Simulation summary

We ran vdW-DF on Cl2HfI4Zr (space group Pm) (superlattice, 2/2 stacking) (remark: doubtful: it includes the strain energy of another functional's geometry) and found that its ΔHf is -1.54 eV atom⁻¹.
We ran revTPSS on GeIr (space group P6_3/mmc) and found that its ΔHf is -0.27 eV atom⁻¹. Measurements on GeIr (Pnma) find a formation enthalpy of -66.2 kJ/mol, or -0.343 eV per atom (by direct synthesis calorimetry).
When CaPd2SiSn (space group I4mm) is calculated with MACE-MPA-0 (machine-learned potential), the ΔHf is -0.72 eV atom⁻¹.
We ran r²SCAN-L on CrMoP2 (space group P-3m1) (superlattice, 3/3 stacking) and found that its ΔHf is -0.50 eV atom⁻¹.
We ran DFT-PBEsol on VZnAlGa (space group Pmm2) (2 + 2 superlattice) and found that its ΔHf is -0.17 eV atom⁻¹.
When FeCo2Zn (space group Fm-3m) is calculated with RPA@PBEsol (remark: doubtful: it includes the strain energy of another functional's geometry), the ΔHf is -0.05 eV atom⁻¹.
When GaGeY (space group P2/m) (superlattice, 1/1 stacking) is calculated with DFT-PBEsol, the ΔHf is -0.64 eV atom⁻¹.
When BaIn4P4Sr3 (space group I4mm) is calculated with SCAN+rVV10 (remark: doubtful: it includes the strain energy of another functional's geometry), the ΔHf is -0.85 eV atom⁻¹.
We ran MS-PBEl on InNi2Y (space group Pmma) (remark: doubtful: it includes the strain energy of another functional's geometry) and found that its ΔHf is -0.47 eV atom⁻¹.
We ran DFT-HSE06 on AsCs2Cu3KP (space group R3m) and found that its ΔHf is -0.34 eV atom⁻¹.
We ran DFT-PBEsol on Al2NiSc (space group Cmcm) and found that its ΔHf is -0.67 eV atom⁻¹.
We ran DFT (LDA) on AlFe3GeSi (space group P4/mmm) (superlattice, 1/1 stacking) (remark: doubtful: it includes the strain energy of another functional's geometry) and found that its ΔHf is -0.45 eV atom⁻¹.
When Br2HLu (space group P6_3/mmc) is calculated with PET-OMAD-S+D3(BJ) (machine-learned potential), the ΔHf is -1.57 eV atom⁻¹.
We ran DFT-r2SCAN on BaCaMg4Sb4 (space group Cmme) (superlattice, 2/2 stacking) and found that its ΔHf is -0.79 eV atom⁻¹.
We ran SevenNet-l3i5 (machine-learned potential) on Co10CuPd (space group P-6m2) (superlattice, 1/1 stacking) and found that its ΔHf is 0.02 eV atom⁻¹.
We ran DFT (LDA) on Ba2CPNBr2 (space group Cm) and found that its ΔHf is -1.50 eV atom⁻¹.
We ran PET-OMat-S (machine-learned potential) on GeNi2Sr (space group Pmmn) and found that its ΔHf is -0.41 eV atom⁻¹.
We ran PET-MAD-S 1.6 (machine-learned potential) on Ba2HgSn (space group P4/mmm) and found that its ΔHf is -0.73 eV atom⁻¹.
When CoMoRu (space group P6_3/mmc) is calculated with DFT (LDA), the ΔHf is -0.06 eV atom⁻¹.
We ran MACE-MPA-0 (machine-learned potential) on NbO4Ru (space group Cmmm) (superlattice, 1/1 stacking) and found that its ΔHf is -1.91 eV atom⁻¹.
We ran WC on PdRhAl4 (space group P4/mmm) (1 + 1 superlattice) and found that its ΔHf is -0.64 eV atom⁻¹.
When S2Se6SnTiZr2 (space group Cm) (superlattice, 2/2 stacking) is calculated with rVV10, the ΔHf is -1.04 eV atom⁻¹.
When CoMnNi2 (space group P4/mmm) is calculated with DFT-PBEsol, the ΔHf is -0.02 eV atom⁻¹.
When AlCd2Rh4Ti (space group P4/mmm) is calculated with DFT-PBEsol, the ΔHf is -0.54 eV atom⁻¹.
We ran DFT-r2SCAN on CoGe6NiPdPt3 (space group Pm) and found that its ΔHf is -0.24 eV atom⁻¹.
We ran SevenNet-0 (machine-learned potential) on Hf2RhZr3 (space group R-3m) and found that its ΔHf is -0.11 eV atom⁻¹.
When AsInNa (space group C2/m) is calculated with DFT (LDA) (remark: doubtful: it includes the strain energy of another functional's geometry), the ΔHf is -0.36 eV atom⁻¹.
When MnFeNi4Ga2 (space group P4/mmm) is calculated with DFT-HSE06 (remark: doubtful: it includes the strain energy of another functional's geometry), the ΔHf is -0.39 eV atom⁻¹.
When BCRu (space group Pmm2) (superlattice, 1/1 stacking) is calculated with AM05 (remark: doubtful: it includes the strain energy of another functional's geometry), the ΔHf is 0.37 eV atom⁻¹.
When Rh3Ti (space group Pm-3m) is calculated with PET-OMat-S (machine-learned potential), the ΔHf is -0.63 eV atom⁻¹.
When Zr3Ta3Ir2 (space group R32) is calculated with MACE-MPA-0 (machine-learned potential), the ΔHf is -0.34 eV atom⁻¹.
When AuTaZr2 (space group P4/mmm) is calculated with RPA@r²SCAN, the ΔHf is -0.23 eV atom⁻¹.